tin tungsten oxide (Sn4W4O17) (P1) by r2SCAN+U → net magnetic moment μ 0.00 μB per atom
sodium gadolinium osmium silicide (NaGd2Os5Si5) (P4/nmm) by r2SCAN → average volume per atom 17.4 Å³ per atom
Co2FeSi (Fm-3m), (210) surface by r2SCAN → surface energy γ 2.68 J/m²
strontium thorium ruthenium sulfide (SrTh13RuS13) (P4/mmm) by r2SCAN+rVV10 → surface energy of the most stable facet and termination 0.63 J/m², Φ (lowest-energy face, lowest-energy termination) 1.48 eV
Cs2ZnHf5N8 (P2/m) by r2SCAN → D_calc 9.75 g/cm³, energy above the convex hull of competing phases 48 meV per atom, energy of cohesion 5.91 eV per atom
Al16Cu16GeTe16S15 (P1) by B3LYP → average volume per atom 24.2 Å³ per atom
intermetallic ThPt2In (P63/mmc) by r2SCAN → computed band gap Eg 0.00 eV
antiperovskite AlLa3N by r2SCAN → ⟨γ⟩_Wulff 0.94 J/m², Wulff area fraction of the main facet family 43 %, flatness of the crystal's equilibrium form 1, elongation of the equilibrium crystal habit 1, sphericity of the Wulff shape 0.95, formation energy of a 5 nm nanoparticle -0.688 eV per atom
manganese vanadium nitride (Mn4VN5) (P4/nmm) by r2SCAN → D_calc 6.20 g/cm³, energy above the convex hull of competing phases 35 meV per atom, energy of cohesion 4.86 eV per atom, total density of states (TDOS) at EF 0.35 per eV per atom
zirconium telluride (ZrTe4) (P4/mcc) by r2SCAN+rVV10 → average volume per atom 31.5 Å³ per atom
zinc titanium oxide (Zn2TiO4) (I-42d), interstitial hydrogen by derived from HSE06, and from the study of a defect (r2SCAN, against HSE06's band edges, with one trapped carrier's self-interaction removed), and from the study of a defect (r2SCAN, against HSE06's band edges) → H⁺ formation energy at the hydrogen donor level 1.68 eV
Al4CuPtNa2Si2 (I4/mmm) by r2SCAN → formation energy -0.36 eV per atom
lanthanum gallium nitride (LaGaN) (Cmcm) by r2SCAN+rVV10 → D_calc 6.83 g/cm³, energy above the convex hull of competing phases 63 meV per atom, energy of cohesion 5.17 eV per atom, total density of states (TDOS) at EF 0.22 per eV per atom
intermetallic Pd3Cu2Au4Sn (001) surface (Pmmm) by r2SCAN+rVV10 → surface energy γ 1.45 J/m²
titanium tungsten oxide (Ti2WO6) (P-31m), (11-1) surface by r2SCAN+U → cation-site H2O adsorption energy -1.67 eV, cation-site CO adsorption energy -1.30 eV, adsorption energy difference (CO minus H2O) at a metal or metalloid cation site 0.36 eV
ZnScInSnO6 (R3), (10-14) surface by r2SCAN (remark: may be polar) → surface energy γ 1.63 J/m²
antiperovskite Sr3SbN by HSE06 → computed band gap Eg 0.95 eV [expt.: band gap 1.15 eV (powder, diffuse reflectance)]
GeSiO4 (P3121), interstitial helium by r2SCAN → He binding energy (one added atom) -0.56 eV, ΔV_rel(He_i) 10.1 Å3, change in total cell magnetisation on addition of one helium atom 0.00 Bohr magnetons
cubic SrF2 (Fm-3m) by HSE06 → computed band gap Eg 9.03 eV
zirconium germanide (Zr5Ge4) (P63/mcm), interstitial oxygen by r2SCAN → O binding energy (one added atom) 2.31 eV, ΔV_rel(O_i) 10.8 Å3, change in total cell magnetisation on addition of one oxygen atom 0.00 Bohr magnetons
Na3SrNb4O12 (Im-3), (100) surface by r2SCAN → surface energy γ 1.10 J/m²
cadmium tin telluride (Cd2Sn5Te8) (R-3m), (0001) surface by r2SCAN → vacuum work function 6.11 eV
intermetallic Ta2Ni4Ir3Al6 (R3m) by r2SCAN → average volume per atom 14.0 Å³ per atom
LaThB4C2 (Pbam) by r2SCAN → average volume per atom 12.2 Å³ per atom